tetragonal Ta₈Hg (space group I4/mmm) | GGA-PBEsol | V/N: 17.9 Å³ per atom
triclinic C₁₀H₄N₂S₂ (space group P1̄), -0.5% (010) biaxial strain | r²SCAN+D3(BJ) | V/N: 12.2 Å³ per atom; vs observed: unstrained C10H4N2S2 (P-1): volume 12.78 Å³/atom (173 K, diffraction)
HfCrPd6 (space group P4/mmm) | MACE-MPA-0 (machine-learned potential) | V/N: 15.8 Å³ per atom
monoclinic Ta₂Se₃ (space group P2₁/m), +1.5% strain applied along the [100] axis | GGA-PBEsol | V/N: 19.5 Å³ per atom
Ag3P11 (space group Cm), at 3 GPa | PET-OMAD-S (machine-learned potential) | V/N: 18.9 Å³ per atom; vs observed: Ag3P11 (Cm) at ambient pressure: volume 20.31 Å³/atom (diffraction)
hexagonal Nb₄Zn₃ (space group P6/mmm) | SOGGA | V/N: 15.6 Å³ per atom
tetragonal Ge₅C₃ (space group P4̄m2) | GGA-PBEsol | V/N: 14.8 Å³ per atom
cubic titanium (space group Fd3̄m) | r²SCAN | V/N: 18.2 Å³ per atom; vs observed: Ti (P63/mmc): volume 17.66 Å³/atom (diffraction)
orthorhombic ScVO₃ (space group Pnma), -0.5% strain applied along the [010] axis | CHGNet 0.3.0 (machine-learned potential) | V/N: 10.8 Å³ per atom
orthorhombic Ni₅Ge (space group Cmmm) | GGA-PBEsol | V/N: 10.7 Å³ per atom
orthorhombic Hf₄TiMo (space group Amm2) | HSE | V/N: 20.6 Å³ per atom
rhombohedral WCo₃ (space group R3̄m) | r²SCAN | V/N: 11.4 Å³ per atom; vs observed: WCo3 (P63/mmc): volume 11.69 Å³/atom (diffraction)
triclinic Ru₂P₂SeS (space group P1̄), P1̄ ordered phase, 64% dissimilar pairs | PET-OMAD-S (machine-learned potential) | V/N: 15.4 Å³ per atom
monoclinic Ga₂Al₆N₆AsP (space group Cm), +1% strain applied along the [100] axis | MACE-MPA-0 (machine-learned potential) | V/N: 13.3 Å³ per atom
tetragonal LaLiIn₅ (space group P4/mmm) | r²SCAN | V/N: 25.5 Å³ per atom
CS2 (space group Pnma) | HSE06+D3 | V/N: 29.8 Å³ per atom
rhombohedral MgMnRu₂ (space group R3̄m), +1.5% (0001) biaxial strain | GGA-PBEsol | V/N: 13.6 Å³ per atom
Mn5S6 (space group P-31c) | SevenNet-l3i5 (machine-learned potential) (remark: not the ground state) | V/N: 17.3 Å³ per atom
rhombohedral Ti₅Ga₂C₃ (space group R3̄m) | MACE-MPA-0 (machine-learned potential) | V/N: 13.0 Å³ per atom
ZnAsP (space group I212121) | r²SCAN | V/N: 19.9 Å³ per atom
tetragonal RhAuCd₂In₂ (space group P4/mmm) | r²SCAN | V/N: 22.2 Å³ per atom
tetragonal Co₃Ni₂ (space group P4/mmm), +2.25% (110) biaxial strain | GGA-PBEsol | V/N: 10.6 Å³ per atom
tetragonal Cu₄AgAl₅ (space group P4/mmm) | AM05 | V/N: 13.7 Å³ per atom
monoclinic bismuth telluride (space group C2/m) | rev-vdW-DF2 (remark: doubtful: it relaxed to a cell whose proportions differ from the given one's by over 8%) | V/N: 35.7 Å³ per atom; vs observed: Bi2Te3 (R-3m): volume 33.87 Å³/atom (diffraction)
monoclinic Ca₂V₃O₈ (space group C2/m), -1.5% (001) biaxial strain | GGA-PBEsol | V/N: 11.5 Å³ per atom
trigonal La₃Y₂ScO₉ (space group P3m1) | r²SCAN | V/N: 14.6 Å³ per atom
1T-hafnium ditelluride (space group P3̄m1) | vdW-DF3-opt2 | V/N: 29.6 Å³ per atom
tetragonal In₅GaP₂As₄ (space group P4mm) | r²SCAN | V/N: 21.7 Å³ per atom
tetragonal UCu₂Si₂ (space group P4/nmm), +2% (100) biaxial strain | GGA-PBEsol | V/N: 15.5 Å³ per atom; vs observed: unstrained UCu2Si2 (I4/mmm): volume 15.75 Å³/atom (diffraction)
monoclinic Pd₄Te₃SeCl₈ (space group Cm) | r²SCAN+D3(BJ) | V/N: 23.2 Å³ per atom
orthorhombic Cd₂Hg₃S₂Te₃ (space group Imm2), 4.5 GPa | GGA-PBEsol | V/N: 23.0 Å³ per atom
monoclinic Si₂CO₆ (space group C2) | PET-OMat-S (machine-learned potential) | V/N: 10.7 Å³ per atom